Computed values

## CuN2O8Sr2 (C2/m)
rSCAN results
remark: doubtful: it includes the strain energy of another functional's geometry
formation energy: -1.26 eV per atom

## C18H24N2O4 (P-1)
PBEsol+D3(BJ) results
directionally averaged hole effective mass (harmonic mean): 1.685 m₀

## rubidium silver gold sulfide (RbAg2AuS2) (C2/c)
DFT-r2SCAN results
volume per atom: 28.4 Å³ per atom

## TiIr2Al intermetallic (Fm-3m)
LAK results
calculated bandgap energy: 0.00 eV

## gallium phosphate (P6222)
DFT-r2SCAN results
volume per atom: 15.1 Å³ per atom
measured: GaPO4 (P3121): volume = 12.74 Å³/atom (293 K, diffraction)

## Ge3SiTaW (C2)
DFT-r2SCAN results
density: 10.97 g cm⁻³
avg. NN distance r_NN: 2.560 Å
cell parameter a: 4.802 Å
unit-cell edge length b: 8.871 Å
length of lattice vector c: 4.958 Å
β (conventional cell): 118.9 degrees

## C14H24N2NiO15P4 (C2/c), at 4 GPa
r²SCAN+rVV10 results
maximum local spin moment: 1.672 Bohr magnetons

## Ca3ZnO (Pm-3m)
optB86b-vdW results
K_0: 51 GPa